First-principles data

HfMoN₂ (hafnium molybdenum nitride) (space group P4/mmm) (in the HfZrN₂ lattice) was studied in r²SCAN, where its density of states within about 0.2 eV of the Fermi level equals 0.716 states/eV per atom and its mean Fermi velocity equals 4.283 10⁵ m/s.

Pb₃Si₃P₈ (space group P6̄) was studied in PET-OMat-S (machine-learned potential), where its lowest optical phonon at the zone centre (negative if imaginary) equals -93.90 cm⁻¹.

Within GGA-PBEsol, ordered Hf₀.₇₅Zr₀.₂₅O₂ (space group P4̄m2) is found to have a mean electron mass of 0.93 electron masses.

Within GGA-PBEsol, a two-dimensional (2D) nanosheet of PbHgSe₂ (lead mercury selenide) (biaxially strained in plane by -0.75%) is found to have an ionization potential of 5.62 eV.

Within GGA-PBEsol, ordered Si₀.₅Ge₀.₅ (space group Ama2) (uniaxial strain ∥ [010]: +2%, transverse dimensions constant) is found to have a lowest optical phonon at the zone centre (negative if imaginary) of 66.62 cm⁻¹.

Sn₂GeSe₆ (space group C2/m) (-1.2% biaxial strain parallel to (001)) was studied in PBE+D3(BJ), where its energy relative to the unstrained cell equals 1.834 meV/atom and its mean in-plane stress, positive in tension equals -0.992 GPa.

TiMoC (titanium molybdenum carbide) (space group P31m) was studied in PET-MAD-S 1.6 (machine-learned potential), where its energy of formation equals -0.58 eV per atom.

Cu₂HfVO₄ (copper hafnium vanadium oxide) (space group P4/mmm) (at a pressure of 8 GPa) was studied in GGA-PBEsol, where its change in volume equals -3.386 %.

Within PET-OMAD-S (machine-learned potential), hcp Nb is found to have a lowest optical phonon at the zone centre (negative if imaginary) of -58.40 cm⁻¹.

Within GGA-PBEsol, CoS (space group P63/mmc) (at 2 GPa) is found to have a volume of 11.8 Å³ per atom. Measurements on CoS (P63/mmc) at ambient pressure find a volume of 12.66 Å³/atom (diffraction).

Within GGA-PBEsol, WMoO6 (space group P4cc) (-1.5% uniaxial strain along [001]) (remark: doubtful) is found to have a mean electron mass of 0.24 electron masses.

Within MACE-MPA-0 (machine-learned potential), TmSb (space group F-43m) is found to have a volume of 40.5 Å³ per atom. In experiments on TmSb (Fm-3m), the volume is 28.14 Å³/atom (diffraction).